* Hg3P2 (space group Pn-3m): PBEsol calculated density 9.053 g/cc, mean nearest-neighbour (NN) spacing 2.704 Å, unit-cell edge length a 6.245 Å, ⟨dNN⟩ (Hg site, 4-fold coordination) 2.704 Å
* YZn5 (space group P6/mmm): PBEsol calculated density 7.144 g/cc, mean nearest-neighbour (NN) spacing 2.624 Å, unit-cell edge length a 5.209 Å, c lattice constant 4.113 Å, mean distance between the Zn site and its first-shell neighbors 2.567 Å [experiment: a = 5.185, c = 4.382 Å (diffraction)]
* Ge2HfO8Si (space group C2/m): PBEsol calculated density 6.853 g/cc, mean nearest-neighbour (NN) spacing 1.847 Å, unit-cell edge length a 8.787 Å, unit cell dimension b 5.911 Å, c lattice constant 4.479 Å, conventional unit-cell parameter β 91.60 degrees
* W2ZnAl (space group P4/mmm): PBEsol calculated density 12.83 g/cc, mean nearest-neighbour (NN) spacing 2.668 Å, unit-cell edge length a 2.668 Å, c lattice constant 8.366 Å, ⟨dNN⟩ (W site, 12-fold coordination) 2.767 Å
* ReV2W (space group Fm-3m): PBEsol calculated density 14.17 g/cc, mean nearest-neighbour (NN) spacing 2.619 Å, unit-cell edge length a 6.048 Å, ⟨dNN⟩ (Re site, 8-fold coordination) 2.619 Å
* C3Li2 (space group C2/m): PBE calculated density 1.727 g/cc, mean nearest-neighbour (NN) spacing 1.717 Å, unit-cell edge length a 5.470 Å, unit cell dimension b 12.80 Å, c lattice constant 3.428 Å, conventional unit-cell parameter β 126.9 degrees
* simple cubic Ge: r2SCAN calculated density 6.290 g/cc, mean nearest-neighbour (NN) spacing 2.676 Å, unit-cell edge length a 2.676 Å, ⟨dNN⟩ (Ge site, 6-fold coordination) 2.676 Å [experiment: Ge (diamond, Fd-3m): density = 5.36 g/cm³ (293 K)]
* F12HgPt2Zn (space group P-1): PBE calculated density 6.439 g/cc, mean nearest-neighbour (NN) spacing 1.989 Å, unit-cell edge length a 5.153 Å, unit cell dimension b 5.572 Å, c lattice constant 9.332 Å, ⟨dNN⟩ (Hg site, 6-fold coordination) 2.339 Å
* CoRh2 (space group Fm-3m): PBEsol calculated density 10.04 g/cc, mean nearest-neighbour (NN) spacing 2.423 Å, unit-cell edge length a 5.595 Å, ⟨dNN⟩ (Rh site, 4-fold coordination) 2.423 Å
* HfO6Sr2Zr (space group Pmma): PBE calculated density 6.392 g/cc, mean nearest-neighbour (NN) spacing 2.180 Å, unit-cell edge length a 8.210 Å, unit cell dimension b 5.847 Å, c lattice constant 5.855 Å
* ordered Nb0.5Ta0.5Co3 (space group P4/mmm): LDA calculated density 11.57 g/cc, mean nearest-neighbour (NN) spacing 2.514 Å, unit-cell edge length a 3.558 Å, c lattice constant 7.115 Å, ⟨dNN⟩ (Nb site, 12-fold coordination) 2.514 Å
* violarite (FeNi2S4) (space group Fd-3m), -0.5% biaxial strain in the (110) plane: PBEsol calculated density 5.095 g/cc, mean nearest-neighbour (NN) spacing 2.131 Å, minimum first-shell distance around S 2.080 Å, distance from S to its farthest first-shell neighbor 2.263 Å, out-of-plane strain normal to (110) 0.521 % [experiment: unstrained FeNi2S4 (violarite, Fd-3m): density = 4.8 g/cm³]
* Hf2NbO8Zr (space group R3m): PBEsol calculated density 8.809 g/cc, mean nearest-neighbour (NN) spacing 2.162 Å, unit-cell edge length a 3.544 Å, c lattice constant 34.80 Å, ⟨dNN⟩ (Nb site, 8-fold coordination) 2.152 Å
* Cs2AuInBr6 (space group P4/mmm): PBEsol calculated density 5.363 g/cc, mean nearest-neighbour (NN) spacing 2.912 Å, unit-cell edge length a 5.424 Å, c lattice constant 11.12 Å, ⟨dNN⟩ (Br site, 2-fold coordination) 2.735 Å
* HfTaW4 (space group F-43m): PBE calculated density 16.86 g/cc, mean nearest-neighbour (NN) spacing 2.824 Å, unit-cell edge length a 7.555 Å, ⟨dNN⟩ (Ta site, 16-fold coordination) 3.167 Å
* CdGeMgO6Si (space group R3): r2SCAN calculated density 5.505 g/cc, mean nearest-neighbour (NN) spacing 1.872 Å, unit-cell edge length a 4.949 Å, c lattice constant 14.23 Å, ⟨dNN⟩ (Mg site, 3-fold coordination) 2.043 Å
* BaNb2O6Sr (space group Fm-3m), +0.5% biaxial strain in the (001) plane: LDA calculated density 6.457 g/cc, mean nearest-neighbour (NN) spacing 2.176 Å, minimum first-shell distance around Nb 2.002 Å, distance from Nb to its farthest first-shell neighbor 2.017 Å, out-of-plane strain normal to (001) -0.268 %
* AgPbPt (space group Imma): LDA calculated density 14.74 g/cc, unit-cell edge length a 5.532 Å, ⟨dNN⟩ (Ag site, 12-fold coordination) 2.971 Å
* BaCu2GeO4 (space group P-3m1): PBE calculated density 4.763 g/cc, mean nearest-neighbour (NN) spacing 1.939 Å, unit-cell edge length a 3.691 Å, c lattice constant 11.85 Å
* S8SnWZr2 (space group P3m1): rev-vdW-DF2 calculated density 4.830 g/cc, mean nearest-neighbour (NN) spacing 2.535 Å, unit-cell edge length a 3.563 Å, c lattice constant 23.19 Å, ⟨dNN⟩ (W site, 6-fold coordination) 2.482 Å
* In2O3 (space group P3121): PBEsol calculated density 7.529 g/cc, mean nearest-neighbour (NN) spacing 2.138 Å, unit-cell edge length a 5.364 Å, c lattice constant 7.372 Å, ⟨dNN⟩ (In site, 3-fold coordination) 2.179 Å [experiment: In2O3 (D5_3, Ia-3): density = 7.179 g/cm³]
* BaCaTi2O6 (space group Fm-3m), +2.4% biaxial strain in the (001) plane: PBEsol calculated density 4.923 g/cc, mean nearest-neighbour (NN) spacing 2.133 Å, minimum first-shell distance around Ba 2.786 Å, distance from Ba to its farthest first-shell neighbor 2.838 Å, out-of-plane strain normal to (001) -1.413 %
* AlBN3Y (space group P3m1): rev-vdW-DF2 calculated density 4.377 g/cc, mean nearest-neighbour (NN) spacing 1.846 Å, unit-cell edge length a 3.070 Å, c lattice constant 15.68 Å, ⟨dNN⟩ (Y site, 3-fold coordination) 2.132 Å
* SrMgO2 (space group P4/mmm): r2SCAN calculated density 4.265 g/cc, mean nearest-neighbour (NN) spacing 2.402 Å, unit-cell edge length a 3.415 Å, c lattice constant 4.804 Å, ⟨dNN⟩ (O site, 6-fold coordination) 2.411 Å